Simulation summary

rVV10 gives ZrW₂O₈ (zirconium tungstate) in P-3m1 a lattice constant a of 5.989 Å, a lattice constant c of 5.692 Å, a density of 5.512 g/cm³, a mean distance to the nearest neighbour of 1.816 Å and a mean spacing of the layers of 5.692 Å. In experiments on ZrW2O8 (P213), the density is 5.08 g/cm³.

DFT-r2SCAN gives the point defect Fe_Pd in PdTe₂ (palladium ditelluride) in P-3m1 (1 of 9 replaced) a lattice constant a of 4.041 Å, a lattice constant c of 5.233 Å, a mean distance from the doped site to its 6 nearest neighbours of 2.553 Å and a change in volume per atom of -1.194 %.

DFT-r2SCAN gives the point defect Ga_Si (site 4 of 4) in PtSi₄P₄ in P1 (1 of 16 replaced) a lattice constant a of 5.103 Å, a lattice constant b of 5.943 Å, a lattice constant c of 6.158 Å, a mean distance from the doped site to its 4 nearest neighbours of 2.390 Å and a change in volume per atom of 0.068 %.

DFT-PBEsol predicts that Ga₂AlP₃ in I-4m2 has a lattice constant a of 3.854 Å, a lattice constant c of 16.34 Å, a density of 3.547 g/cm³, a mean distance to the nearest neighbour of 2.359 Å and a mean distance from P to its 4 nearest neighbours of 2.360 Å.

DFT-r2SCAN predicts that HfNb₂P in Cmcm has a lattice constant a of 3.510 Å, a lattice constant b of 9.908 Å, a lattice constant c of 8.015 Å, a density of 9.418 g/cm³, a mean distance to the nearest neighbour of 2.593 Å and a shortest distance between two atoms of 2.545 Å.

DFT-r2SCAN gives the point defect Cu_Pd in SrPdBi₂O₆ in R3 (1 of 4 replaced) a lattice constant a of 5.883 Å and a mean distance from the doped site to its 6 nearest neighbours of 2.039 Å.

DFT-r2SCAN predicts that Y substituting for Cd in Cu2CdSiS4 in Pmn21 (1 in 4) has a lattice constant a of 7.776 Å, a lattice constant b of 6.426 Å, a lattice constant c of 6.183 Å, a mean distance from the doped site to its 4 nearest neighbours of 2.681 Å and a change in volume per atom of 1.044 %.

DFT-r2SCAN gives Si substituting for Sb in BaRh2Sb in R-3m (1 in 8) a lattice constant a of 4.476 Å, a lattice constant c of 16.86 Å, a mean distance from the doped site to its 6 nearest neighbours of 2.519 Å and a change in volume per atom of -1.404 %.

DFT-r2SCAN predicts that the point defect Ga_Cd in CdSnO₃ (cadmium metastannate) in R32 (1 of 6 replaced) has a lattice constant a of 5.530 Å, a lattice constant c of 14.48 Å, a mean distance from the doped site to its 6 nearest neighbours of 2.097 Å and a change in volume per atom of -1.651 %.

r2SCAN+D3(BJ) gives the point defect Te_S (site 7 of 8) in HfNbSn₂S₈ in P3m1 (1 of 24 replaced) a lattice constant a of 3.608 Å, a lattice constant c of 24.08 Å, a mean distance from the doped site to its 3 nearest neighbours of 2.840 Å and a change in volume per atom of 2.345 %.

DFT-PBEsol gives D019 WIr₃ a lattice constant a of 5.487 Å and a lattice constant c of 4.385 Å. Experiment gives WIr3 (P63/mmc) a = 5.496, c = 4.39 Å (diffraction).

DFT-r2SCAN predicts that the point defect Hf_Nb (site 1 of 2) in NbRh in P2/m (1 of 12 replaced) (remark: doubtful: the cells may differ in a second way, such as a distortion that only some of them made, so their differences needn't come from the stated change) has a lattice constant a of 4.799 Å, a lattice constant b of 2.888 Å and a lattice constant c of 7.174 Å.

DFT-r2SCAN predicts that Ge substituting for Tl in Li3Tl in Fm-3m (1 in 8) has a lattice constant a of 6.583 Å, a mean distance from the doped site to its 8 nearest neighbours of 2.703 Å and a change in volume per atom of -2.542 %.

DFT-PBEsol predicts that the point defect Se_Cl in EuFCl in P4/nmm (1 of 8 replaced) has a lattice constant a of 4.023 Å, a lattice constant c of 6.917 Å, a mean distance from the doped site to its 13 nearest neighbours of 3.238 Å and a change in volume per atom of 0.248 %.

DFT-PBEsol predicts that the point defect Pt_Ti in InCoTiS₃ in P2₁/m (1 of 6 replaced) has a lattice constant a of 8.090 Å, a lattice constant b of 3.454 Å, a lattice constant c of 8.604 Å, a mean distance from the doped site to its 8 nearest neighbours of 2.532 Å and a change in volume per atom of 0.118 %.

DFT-r2SCAN predicts that Pd₆CuGa₅ in P2/m has a lattice constant a of 4.120 Å, a lattice constant b of 6.674 Å, a lattice constant c of 6.561 Å, a density of 10.17 g/cm³, a mean distance to the nearest neighbour of 2.596 Å and a β of the conventional cell of 108.0 °.

DFT-r2SCAN gives the point defect Ge_Ga (next to 2 As and 2 Sb) in Ga₂Al₂AsSb₃ in Pmm2 (1 of 8 replaced) a lattice constant a of 4.323 Å, a lattice constant b of 8.520 Å, a lattice constant c of 6.012 Å, a mean distance from the doped site to its 4 nearest neighbours of 2.649 Å and a change in volume per atom of 0.682 %.

DFT-r2SCAN predicts that TiAu₂Sn in P4/mmm has a lattice constant a of 4.146 Å and a lattice constant c of 4.245 Å.

DFT-r2SCAN predicts that the point defect Pb_Si (site 2 of 2) in Ti₄Pt₄GeSi₃ in I-42m (1 of 6 replaced) has a lattice constant a of 5.937 Å, a lattice constant c of 11.90 Å, a mean distance from the doped site to its 4 nearest neighbours of 2.700 Å and a change in volume per atom of 2.803 %.

r2SCAN+D3(BJ) predicts that the point defect Sb_S (site 2 of 7) in Ta₃WS₇Se in Cm (1 of 21 replaced) has a lattice constant a of 5.698 Å, a lattice constant b of 3.290 Å, a lattice constant c of 24.95 Å, a mean distance from the doped site to its 3 nearest neighbours of 2.980 Å and a change in volume per atom of 0.683 %.

DFT-r2SCAN predicts that the point defect N_O in Sr₃CaIrO₆ in R-3c (1 of 24 replaced) has a lattice constant a of 9.761 Å, a lattice constant c of 11.48 Å, a mean distance from the doped site to its nearest neighbour of 1.859 Å and a change in volume per atom of 0.584 %.

DFT-r2SCAN predicts that LuSi (lutetium monosilicide) in P2₁/m has a lattice constant a of 4.136 Å, a lattice constant b of 3.749 Å, a lattice constant c of 5.518 Å, a density of 8.501 g/cm³, a mean distance to the nearest neighbour of 2.667 Å and a mean distance from Lu to its 7 nearest neighbours of 2.917 Å. As measured, LuSi (Cmcm) has a density of 8.461 g/cm³ (X-ray).

DFT-r2SCAN predicts that Ni₆BSi₂ in P31m has a lattice constant a of 6.069 Å and a lattice constant c of 2.821 Å.

DFT-r2SCAN predicts that As substituting for N (next to 1 Mo and 5 Ta) in Ta3MoN4 in P2/m (1 in 16) has a lattice constant a of 5.122 Å, a lattice constant b of 2.960 Å, a lattice constant c of 5.848 Å, a mean distance from the doped site to its 6 nearest neighbours of 2.432 Å and a change in volume per atom of 5.026 %.

DFT-r2SCAN predicts that Rh₄Ge₃Si in Pm has a lattice constant a of 5.639 Å, a lattice constant b of 3.242 Å and a lattice constant c of 6.441 Å.

DFT-PBEsol gives UPd₂Si₂ in Fmmm a lattice constant a of 5.654 Å, a lattice constant b of 5.657 Å and a lattice constant c of 10.24 Å.

DFT-r2SCAN predicts that Ru₃Ir in P-6m2 has a lattice constant a of 2.712 Å, a lattice constant c of 8.582 Å, a density of 15.05 g/cm³, a mean distance to the nearest neighbour of 2.639 Å and a shortest distance between two atoms of 2.621 Å.

DFT-r2SCAN predicts that Cd4SnSe5 in C2/m has a lattice constant a of 7.047 Å, a lattice constant b of 4.068 Å and a lattice constant c of 16.75 Å.

DFT-r2SCAN gives the point defect In_Ge (site 1 of 2) in GeSi₃ in P-4m2 (1 of 12 replaced) a lattice constant a of 3.889 Å, a lattice constant c of 16.62 Å, a mean distance from the doped site to its 4 nearest neighbours of 2.541 Å and a change in volume per atom of 1.025 %.

DFT-HSE06 predicts that the point defect Sn_Si in SrTiSi₂O₇ in Cmcm (1 of 8 replaced) has a lattice constant a of 5.344 Å, a lattice constant b of 14.86 Å, a lattice constant c of 7.142 Å and a change in volume per atom of 2.508 %.

DFT-r2SCAN gives Sc substituting for Fe in FeSi2 in P4/mmm (1 in 8) (remark: doubtful) a lattice constant a of 2.755 Å, a lattice constant c of 5.181 Å, a mean distance from the doped site to its 8 nearest neighbours of 2.587 Å and a change in volume per atom of 7.183 %.

DFT-PBEsol gives the point defect Zn_Ga in Co₃GaAl₃ in R-3m (1 of 4 replaced) a lattice constant a of 7.946 Å, a lattice constant c of 4.875 Å, a mean distance from the doped site to its 6 nearest neighbours of 2.454 Å and a change in volume per atom of -0.116 %.